When tetragonal barium triselenide (BaSe3) in P-42_1m, tetragonal is calculated with r2SCAN, the calculated direct gap Eg,dir is 1.397 eV. When it is measured, the smallest direct gap is 1.7 eV (powder, optical absorption edge). We ran HSE06 on rhombohedral ordered PbS0.5Se0.5 in R-3m, rhombohedral (in the Sn2SSe lattice) (remark: doubtful: the step to a band edge, which was taken from another method's bands, may not hold here) and found that its calculated direct gap Eg,dir is 0.195 eV. In the lab, unstrained PbS0.5Se0.5 (alloy, Fm-3m) shows a band gap of 0.33 eV (300 K).